Calculated properties

compound  symmetry  method  average volume per atom [Å^3/atom]  experimental value
Sc2In4O9  P-3c1  r²SCAN  12  -
NbSbO4  Pna21  r²SCAN  14  volume = 13.47 Å³/atom (diffraction)
TaS2  P63/mmc  r²SCAN+rVV10  21  volume = 19.18 Å³/atom (diffraction)
Fe2F5·2H2O  C2/c  r²SCAN+U  10  Fe2H4O2F5 (Imma): volume = 10.36 Å³/atom (diffraction)
double perovskite barium zinc tungstate  -  r²SCAN  13  volume = 13.37 Å³/atom (diffraction)
CaN2  I4/mmm  r²SCAN  13  -
Ni4ZrP2  P4_2/mnm  r²SCAN  12  -
Pb7Cl2F12  P-6  r²SCAN  17  volume = 17.32 Å³/atom (diffraction)
W3VSe8  P-6m2  r²SCAN+rVV10  21  -
wurtzite-derived Mg2SbN3  -  r²SCAN  14  -
CdSrGeS4  Ama2  r²SCAN+rVV10  24  -
La2MgCoO6  R-3  r²SCAN+U  11  -
Ti15VO24  P1  r²SCAN+U  11  -
SnPF7  P1  r²SCAN+rVV10  12  -
SnCu2AgF8  C2/m  r²SCAN  14  -
NiSrTeO6  P312  r²SCAN+U  13  -